- WC-type VN: DFT (PBEsol) lowest zone-center optical phonon frequency (negative if imaginary) 577.1 1/cm
- Zn₈S₇Se [P3m1], at 15 GPa: HSE06@PBE calculated band gap E_g 3.4 eV
- MgZn3Te4 [I-42m]: rSCAN calculated band gap E_g 2.0 eV [observed: MgZn3Te4 (alloy, F-43m): band gap 2.4 eV (UV-vis-NIR transmittance)]
- CrTi₂N₃ [Immm], -0.8% biaxial strain in the (001) plane: DFT (PBEsol) atomic volume 9 Å3/atom
- Ti₂PbSrO₆ [P4/mmm], -2% uniaxial strain along [001]: DFT (PBE) calculated smallest valence-to-conduction band gap at the same k-point 2.014 eV
- In6Se5S, sheet: DFT (PBEsol) (remark: doubtful) E_vac − E_VBM 6.1 eV
- Mn₂ZnSe₄ [Fd-3m]: SevenNet-0 (machine-learned potential) atomic volume 22 Å3/atom
- zinc blende AlP: WC calculated band gap E_g 1.5 eV [observed: band gap 2.45 eV (300 K, indirect)]